C8H6N2O5W (P-1): calculated and measured properties

Volume. Experiment gives 12.31 Å³/atom (153 K, diffraction). Calculations give 11.67 Å³/atom with r²SCAN+rVV10.